orthorhombic CuO₂F (space group C222₁), biaxially strained by -3% in the (001) plane, cell otherwise fixed
functional: r²SCAN+D3(BJ)
average nearest-neighbour interatomic distance: 1.589 angstrom
minimum first-shell coordination distance d_min of F: 1.882 angstrom
first-shell F bond distance (max.): 1.882 angstrom

trigonal V₄ZrS₁₀ (space group P3̄m1), (0001) in-plane biaxial strain of -3%
functional: TASK
D(E) averaged from about 0.4 eV below to about 0.4 eV above E_F: 0.391 states/eV per atom
spin polarisation near the Fermi level: 84.61 %
largest local magnetic moment (spin contribution): 1.332 μB

rhombohedral Ni₃Ga₂Se₂ (space group R3̄m)
functional: vdW-DF-cx
remark: doubtful: it includes the strain energy of another functional's geometry
formation enthalpy: -0.24 eV/atom

orthorhombic Hg₂Cd₃Se₄Te (space group Imm2), (100) in-plane biaxial strain of +1%
functional: SOGGA11
calculated bandgap: 0.71 eV

Zn2PN3 (space group Cmc21), -1.2% uniaxial strain along [100]
functional: r²SCAN
hole effective mass (harmonic mean over directions): 0.846 m₀
strain energy: 1.345 meV per atom
longitudinal stress in uniaxial tension (+) or compression (−): -3.388 GPa

Hf2TaRu (space group P4/mmm)
functional: PBEsol
elastic Debye temperature θ_D: 295.7 K

Ba2TlO3F (space group P4/nmm), on the lattice of Ba2InO3F
functional: r²SCAN
electron effective mass m*: 0.32 m₀

tetragonal ZnIn₂GeN₄ (space group I4̄2m)
functional: PBEsol
shear modulus (VRH average): 69.03 GPa
Hill-averaged Young's modulus: 180.2 GPa
C11: 207.4 GPa
C12: 123.8 GPa
C13: 129.3 GPa

LaLuO3 (space group P3m1), +1.6% biaxial strain in the (11-20) plane, other dimensions held
functional: PBEsol
electron effective mass m*: 1.05 m₀

tetragonal Cu₃In₄Sn (space group P4mm)
functional: rSCAN
remark: doubtful: it includes the strain energy of another functional's geometry
formation enthalpy: 0.12 eV/atom

monoclinic Hf₂Pt₂Se₅Te₃ (space group Pm)
functional: LDA
D(E) averaged from about 0.4 eV below to about 0.4 eV above E_F: 0.284 states/eV per atom

monoclinic Hg₃AsI₃ (space group Pm)
functional: mBJ
hole effective mass (harmonic mean over directions): 0.187 m₀

wurtzite CdO (space group P6₃mc), -2% axial strain in the [112̄0] direction
functional: AM05
remark: without LO-TO splitting
highest phonon wavenumber at q = 0 (without LO–TO splitting): 441 cm⁻¹
expt.: unstrained CdO (rocksalt, Fm-3m): highest zone-centre phonon 262 cm⁻¹ (infrared measurements)

tetragonal TiVO₄ (space group I4₁md), uniaxial strain ∥ [100]: +2%, transverse dimensions constant
functional: MGGAC
net magnetization: 0.17 μB per atom

triclinic Zn₃CdGa₂N₂O₄ (space group P1)
functional: r²SCAN
volume: 12.4 Å³/atom

trigonal Ni₃Pd₆Sn₂Bi (space group P3m1)
functional: PBEsol
formation enthalpy: -0.25 eV/atom